DFT results

formula, symmetry, case, method, remark, result, lab value
rock-salt SnTe, Fm-3m, -, PBEsol, -, density 6.572 g/cm^3; average nearest-neighbour interatomic distance 3.145 Å; lattice parameter a 6.291 Å; average nearest-neighbor distance at the 6-coordinate Te site 3.145 Å, "density 6.48 g/cm³, a = 6.32 Å (room-temperature powder XRD)"
zinc-blende AlP, "F-43m, No. 216", fixed GaP cell, LDA, -, low-frequency dielectric constant 10.3, "unstrained AlP (zincblende, F-43m): static permittivity 9.8"
monoclinic Na2CO3, -, "+2.4% biaxial strain in (001), no Poisson relaxation", PBE, without LO-TO splitting, ω_max(Γ) 1381 1/cm, "Na2CO3 (C2/m): highest zone-centre phonon 1425 cm⁻¹ (film, 80 K, infrared absorption)"
Mg3CO, "Cmme, No. 67", -, PBE, -, longest O bond length in the first coordination shell 2.465 Å, -
Ba4FeNiO8, "Pc, No. 7", -, CHGNet 0.3.0 (machine-learned potential), -, atomic volume 17.7 Å³/atom, -
VCr3B3C, "Amm2, No. 38", "biaxial ε∥ = -0.8%, (001) plane", MACE-MPA-0 (machine-learned potential), -, elastic strain energy 2.280 meV/atom; average in-plane stress (tensile positive) -5.642 GPa, -
Cu2InGaSe4, "I-4, No. 82", "biaxial ε∥ = -0.75%, (110) plane", PBE, -, atomic volume 23.9 Å³/atom, -
TiCoNiSi3, R3m, -1% biaxial strain in the (0001) plane, PBE, -, lattice parameter a 3.802 Å; c 19.70 Å; density 5.043 g/cm^3; average nearest-neighbour interatomic distance 2.332 Å; minimum first-shell distance around Ni 2.366 Å; longest Ni bond length in the first coordination shell 2.550 Å, -